formula & symmetry & system & experiment & method & result \\
\hline
elpasolite Rb2NaYF6 & - & - & - & GW (G0W0@r²SCAN) & calculated bandgap energy 11.16 eV \\
Br2 I6 Na6 Pd1 & Fm-3m & - & - & r²SCAN+rVV10 & calculated smallest direct band-gap energy Eg,dir 0.75 eV \\
O4 Pt1 Rh1 & I4_1md & double counting: following, kelvin: 600 & - & PBEsol+DMFT at 600 K, paramagnetic & Eg (DMFT, paramagnetic) 0.0 eV; DMFT quasiparticle mass enhancement m*/mb 1.1; Sommerfeld parameter γ per f.u. in dynamical mean-field theory (DMFT) 12.6 mJ/(mol K²); largest screened local moment along one axis from paramagnetic DMFT 0.2 μB; largest single-axis instantaneous local moment from dynamical mean-field theory 1.25 μB \\
F6 Mn1 Pd1 Rb1 & I-4m2 & - & - & r2SCAN & D_calc 4.34 g cm⁻³; decomposition energy (negative if stable) 66 meV per atom; cohesive energy of the solid 3.91 eV atom⁻¹; electronic density of states at the Fermi level N(EF) 0.03 per eV per atom \\
Sr3CuRu2O9 & C2/c & - & - & HSE06 & largest atom-resolved magnetic moment 1.50 μB; saturation magnetization 0.06 T; energy advantage of parallel spin alignment over the best alternative arrangement -34 meV per magnetic atom \\
B1 Gd1 Ge1 Re4 & Cmmm & - & - & r2SCAN & bulk modulus B0 241 GPa \\
epsilon-FeO(OH) & - & - & - & r2SCAN & net magnetic moment μ 0.00 μB per atom \\
H2 V1 & I4/mmm & - & H2 V1 (Fm-3m): volume 6.49 Å³/atom (diffraction) & r2SCAN & volume per atom 6.6 Å³/atom \\
V2O5 & C2/m & - & V2O5 (Pmmn): density 3.36 g/cm³ (293 K) & r²SCAN+U & D_calc 3.19 g cm⁻³; decomposition energy (negative if stable) 37 meV per atom \\
Mo1 O4 Ta1 & I4_1md & - & - & HSE06 & net magnetic moment μ 0.00 μB per atom \\
Th3O2Te3Cl2 & P21/m & - & - & r²SCAN+rVV10 & net magnetic moment μ 0.00 μB per atom \\
Ba4 Ge2 K1 Pb1 & I4/mcm & - & - & r2SCAN & volume per atom 41.0 Å³/atom \\
F7 In1 Te1 & P-1 & - & - & r²SCAN+rVV10 & D_calc 4.45 g cm⁻³; decomposition energy (negative if stable) 84 meV per atom; cohesive energy of the solid 3.70 eV atom⁻¹ \\
Pr7Ir2Sb2P4 & P-3m1 & - & - & r2SCAN & formation energy -1.42 eV atom⁻¹ \\
Pt1 Se2 Tl2 & Pbam & - & - & r²SCAN+rVV10 & volume per atom 25.7 Å³/atom \\
Ca1 O4 U1 & P4/mbm & no spin & Ca1 O4 U1 (R-3m): density 7.45 g/cm³ & r2SCAN & D_calc 7.35 g cm⁻³; cohesive energy of the solid 6.58 eV atom⁻¹ \\
Li6 O7 Zr2 & C2/c & - & volume 10.46 Å³/atom (diffraction) & r2SCAN & volume per atom 10.4 Å³/atom \\
CaMgSe2 & P3m1 & - & - & HSE06 & calculated bandgap energy 2.90 eV \\
B1 P1 S4 & I-4 & - & B1 P1 S4 (I222): volume 22.15 Å³/atom (diffraction) & r²SCANh & volume per atom 19.1 Å³/atom \\
Hf1 O8 P2 Sn1 & C2 & - & - & PBE & net magnetic moment μ 0.00 μB per atom \\
Sr3CrO5 & Pmmm & - & - & r²SCAN+U+rVV10 & largest atom-resolved magnetic moment 1.64 μB; saturation magnetization 0.00 T; abs(P(EF)) 0.0 %; energy advantage of parallel spin alignment over the best alternative arrangement -6 meV per magnetic atom \\
Be3 Pd2 Rh1 & P4/mmm & - & - & r2SCAN & net magnetic moment μ 0.00 μB per atom \\
Ir2 Sc1 Si2 & P2_1/c & - & - & r2SCAN & D_calc 10.88 g cm⁻³; decomposition energy (negative if stable) 53 meV per atom; cohesive energy of the solid 6.53 eV atom⁻¹; electronic density of states at the Fermi level N(EF) 0.15 per eV per atom \\
F4 Hg1 Pb1 & I4_1/amd & - & - & HSE06 & calculated bandgap energy 3.99 eV \\
Al3 Gd2 Zn1 & P6_3/mmc & - & - & PBE & net magnetic moment μ 0.00 μB per atom \\
Fe1 O1 & Ama2 & - & Fe1 O1 (Fm-3m): ordered moment 4.03 μB (for Fe, for the composition Fe₀.₉₉O, at 8 K, by neutron diffraction, on a powder) & r²SCAN+U & largest atom-resolved magnetic moment 3.31 μB; saturation magnetization 0.00 T; energy advantage of parallel spin alignment over the best alternative arrangement -71.1 meV per magnetic atom \\
Ba1 F4 Pd1 & I4/mcm & - & - & r2SCAN & net magnetic moment μ 0.00 μB per atom \\
monoclinic CuF2 & - & - & formation enthalpy -549.2 kJ/mol (298 K) & r2SCAN & formation energy -1.83 eV atom⁻¹ \\
La2Ni2InH5 & P4/mbm & - & - & r2SCAN & volume per atom 13.2 Å³/atom \\
Al2 As2 Se1 Sn1 & R3m & - & - & r2SCAN & volume per atom 24.6 Å³/atom \\
Li1 Lu1 Pb1 & P6_3mc & - & - & r2SCAN & net magnetic moment μ 0.00 μB per atom \\
Cl1 Ga1 Sr1 & P-3m1 & - & - & r²SCAN+rVV10 & D_calc 3.77 g cm⁻³; decomposition energy (negative if stable) 95 meV per atom; cohesive energy of the solid 3.76 eV atom⁻¹; electronic density of states at the Fermi level N(EF) 0.17 per eV per atom \\